We ran PBEsol on the (110) surface of B2 CoAl [Pm-3m] (8.0 Å film) and found that its electronic density of states near the Fermi level (within about 0.2 eV) is 0.736 states/eV per atom.

When a neutral lead-on-bromine antisite (Pb_{Br}) in laurionite-type HPbOBr (32-atom supercell) is calculated with PBEsol (remark: doubtful: the moment doesn't fit the electron count, so bands are partly filled on this k-mesh), the total magnetization of the cell is 2.625 Bohr magnetons and the largest local spin magnetic moment μ_spin is 0.606 Bohr magnetons.

We ran LDA on a freestanding sheet of Janus PtSSe (3L) (remark: doubtful) and found that its workfunction is 5.82 eV.

We ran PW91 on CrAu4 [I4/m] and found that its electronic density of states near the Fermi level (within about 0.2 eV) is 0.514 states/eV per atom, its spin polarization near the Fermi level is 29.71 % and its largest local spin magnetic moment μ_spin is 3.568 Bohr magnetons. Measurements on CrAu4 (I4/m) find an ordered moment of 3.2 μB (Au4X structure, for Cr, literature magnetic measurement).

We ran r2SCAN on the (11-20) surface of InGaP2 [P3m1] (6.0 Å film) (remark: doubtful: it includes the strain energy of another functional's geometry) and found that its E_surf is 0.71 J m-2.

When neutral interstitial oxygen (O_{i}) in paraelectric CsH2PO4 (32-atom supercell) is calculated with PBEsol, the total magnetization of the cell is 2 Bohr magnetons.

When CaBe2Ge2 [P4/nmm] is calculated with PBEsol, the electronic density of states near the Fermi level (within about 0.4 eV) is 0.142 states/eV per atom.

We ran PBE on Zr4GeC3 [P-43m] and found that its atomic volume is 18.9 Å³/atom.

When InBAl8As6Sb4 [Pm] is calculated with PET-OMAD-S (machine-learned potential), the polycrystalline shear modulus in the Voigt-Reuss-Hill approximation is 30.21 GPa, the VRH Young's modulus is 77.51 GPa, the highest zone-center phonon frequency of the computed cell is 573.3 cm^-1 and the mixing enthalpy with respect to R3m BAl4As3Sb2 and R3m InAl4As3Sb2 is -17.01 meV per atom.

When ZnSnO2 [Cm] is calculated with PBE, the effective mass of electrons is 0.20 m₀.

We ran SCAN on Cs2MgTiBr6 [P-3m1] and found that its atomic volume is 32.5 Å³/atom.

When the (100) surface of TaNiAl2 [I-4m2] (3.8 Å film) is calculated with PBE (remark: doubtful), the electronic density of states near the Fermi level (within about 0.2 eV) is 0.524 states/eV per atom.

We ran PBE+D3(BJ) on AsF5 [I4/m] (remark: doubtful) and found that its lattice parameter a is 6.670 Å.

We ran r2SCAN+rVV10 on the neutral barium vacancy (V_{Ba}) in Ba2ZrTiO6 [Fm-3m] (40-site supercell, all Δμ = 0 relative to the elemental phases) and found that its formation energy E_f is 10.05 eV.

When a SnGeTe2(010) slab [Cm] (t_film = 8.6 Å) is calculated with PET-MAD-S 1.6 (machine-learned potential) (remark: doubtful), the E_surf is 0.23 J m-2.

When a neutral antimony-on-lithium antisite (Sb_{Li}) in LiSb [P4/mmm] (32-site supercell, μ_Li at the Li-rich limit) is calculated with rSCAN (remark: doubtful: it includes the strain energy of another functional's geometry), the formation energy E_f is 3.11 eV.

When a freestanding sheet of Ge4H (Cl-terminated in place of the outermost H) is calculated with PBEsol, the ⟨dNN⟩ is 2.340 Å, the z_max − z_min of the atomic positions is 14.91 Å and the nearest-neighbour separation between a substitutional atom and the host film is 2.165 Å.

We ran r2SCAN on a neutral hydrogen interstitial (H_{i}) in ZrTi3O8 [C222] (36-atom supercell) and found that its calculated largest gap near EF is 2.905 eV and its calculated E_gap (HOMO-LUMO) is 0.000 eV.

When the (100) surface of ScGaO3 [Pnma] (10.8 Å film) is calculated with PBE, the ⟨dNN⟩ is 1.962 Å, the height difference between the highest and lowest nuclei in the film is 9.746 Å and the minimum distance between any two atoms is 1.897 Å.

When Cs2TiBrCl5 [I4mm] is calculated with LDA, the atomic volume is 27.3 Å³/atom.

When a gallium-on-zinc substitution (Ga_{Zn}) (site 3 of 4) in MgZn2O3 [P3m1] (1 of 12 replaced) is calculated with PBE, the calculated largest gap near EF is 1.008 eV and the calculated E_gap (HOMO-LUMO) is 0.000 eV. In experiments on MgZn2O3 (alloy, P63mc), the band gap is 3.99 eV (film, optical transmission).

We ran r2SCAN on a nitrogen-on-selenium substitution (N_{Se}) in Na2ZnSe2 [Ibam] (doped with 12.5% nitrogen) and found that its calculated E_gap (HOMO-LUMO) is 1.042 eV.

When the (10-10) surface of α-quartz SiO2 [P3121] (10.0 Å film) is calculated with PBEsol, the ⟨dNN⟩ is 1.610 Å, the height difference between the highest and lowest nuclei in the film is 8.817 Å and the minimum distance between any two atoms is 1.532 Å.

We ran TPSS on a neutral Si vacancy (site 2 of 3) in W3MoSi8 [Immm] (36-atom cell, from the pure elements) (remark: doubtful: it includes the strain energy of another functional's geometry) and found that its formation energy E_f is 3.12 eV.

We ran PBEsol on a zinc-on-gallium substitution (Zn_{Ga}) (site 1 of 2) in AlInGa2S6 [R3] (1 of 6 replaced) and found that its ΔE_sub is 1.08 eV.

When a neutral S vacancy (site 4 of 4) in Mo3ReS8 [Pmm2] (24-atom cell, from the pure elements) is calculated with optB88-vdW, the formation energy E_f is 2.11 eV.

We ran LDA on Mg5Zn2Se7 [Immm] and found that its E_form is -0.97 eV per atom.

We ran HSE06@PBE on a Ta2O5(010) slab [Cmmm] (t_film = 19.5 Å) and found that its EA is 3.97 eV. When Ta2O5 (phase not stated) is measured, the electron affinity is 3.3 eV.

When SiGe3 [R3m] is calculated with PBE, the lattice parameter a is 4.021 Å, the c is 19.69 Å, the crystal density is 4.444 g/cm^3, the ⟨dNN⟩ is 2.446 Å and the smallest separation between two non-hydrogen atoms is 2.429 Å.

When CdO [Fm-3m] is calculated with rSCAN, the atomic volume is 13.1 Å³/atom. When CdO (Fm-3m) is measured, the volume is 12.95 Å³/atom (diffraction).

When a (110)-oriented film of MgAu (thickness of about 9 Å, with substitution of the outermost Mg by Y) is calculated with PBEsol, the ⟨dNN⟩ is 2.840 Å, the z_max − z_min of the atomic positions is 7.763 Å and the nearest-neighbour separation between a substitutional atom and the host film is 2.878 Å.

When a (11-20)-oriented film of Ca2N (thickness of about 9 Å, with substitution of the outermost Ca by Ba) is calculated with PBEsol, the electronic density of states near the Fermi level (within about 0.2 eV) is 0.354 states/eV per atom.